Calculated properties

## CaGaIrO6 (No. 163), iridium-193 Mössbauer spectra
DFT (r2SCAN) results
quadrupole splitting ΔEQ of Ir: 1.48 mm/s
Vzz(Ir): 9.17 ×10²¹ V/m²
ηQ(Ir): 0.55

## alpha-AlF3 (No. 167), Ti_Al center, growth conditions most conducive to defect formation
r2SCAN with HSE06 band edges results
energy of defect formation with the Fermi level at the gap centre: 0.20 eV

## low cristobalite (SiO2)
DFT (r2SCAN) results
mean linear CTE at 300 K: 10.1 ppm/K
mean linear CTE at 300 K (full QHA): 10.1 ppm/K
average Gruneisen parameter at 300 K: 0.26
thermal pressure coefficient at 300 K: 0.44 MPa/K
relative volume increase due to zero-point motion: 1.27 % of volume
volume V at T = 300 K: 14.58 Å³ per atom
measured: linear thermal expansion coefficient = 12.5 10⁻⁶/K (α-cristobalite, 293 to 373 K), volume = 14.11 Å³/atom (10 K, diffraction); SiO2 (alpha-quartz, P3121): Grüneisen parameter = 0.703 (298 K)

## clinopyroxene MgGeO3, Sb_Ge center, growth conditions most conducive to defect formation
r2SCAN with HSE06 band edges results
E_form at the VBM (q = +1): -0.91 eV
E_form at the VBM (q = 0): 2.25 eV
E_form at the VBM (q = -1): 5.88 eV

## tetragonal KBH4, B_i center, equilibrated with the crystal's decomposition phases
r2SCAN with HSE06 band edges results
remark: further charges may be stable
energy of defect formation with the Fermi level at the gap centre: 2.60 eV

## Ca8Mn5Ti3O24 (No. 123)
DFT (r2SCAN) results
mean-field transition temperature TMF: 220 K

## Cd3SiO5 (No. 129), Si_i center, growth conditions most conducive to defect formation
r2SCAN with HSE06 band edges results
remark: further charges may be stable
E_form at the VBM (q = +2): -0.32 eV

## amorphous Se0.36Ge0.32Sb0.32
r2SCAN with HSE06's shift results
remark: a learned potential made the glass; this method failed a lab check: Tauc gap, between like materials
calculated Tauc bandgap Eg: 0.548 eV

## LiSrPO4 (No. 169)
DFT (r2SCAN) results
u_rms of O along c at 298 K: 0.103 angstrom
u_rms of O perpendicular to c at 298 K: 0.103 angstrom

## tetragonal PbTiO3(100)/tetragonal Pb2ZrTiO6(110) [perovskite (100)] stack
r2SCAN+rVV10 with HSE06 band edges results
valence band offset Ev(PbTiO3) − Ev(Pb2ZrTiO6): 0.10 eV
conduction band offset Ec(PbTiO3) − Ec(Pb2ZrTiO6): -0.17 eV

## ordered In0.75Al0.25Sb (No. 121), H_i center
hybrid DFT (HSE06) results
(+1/-1) defect level above the top of the valence band: 0.53 eV
(+1/-1) defect level below the bottom of the conduction band: 0.30 eV

## CaPtO3 (No. 63), n-type carriers
HSE06+SOC results
Seebeck coefficient at 900 K and a carrier concentration of 1e+18 cm⁻³: -817 μV K⁻¹
Seebeck coefficient at 900 K and a carrier concentration of 1e+19 cm⁻³: -619 μV K⁻¹
Seebeck coefficient at 900 K and a carrier concentration of 1e+20 cm⁻³: -421 μV K⁻¹
Seebeck coefficient at 900 K and a carrier concentration of 1e+21 cm⁻³: -228 μV K⁻¹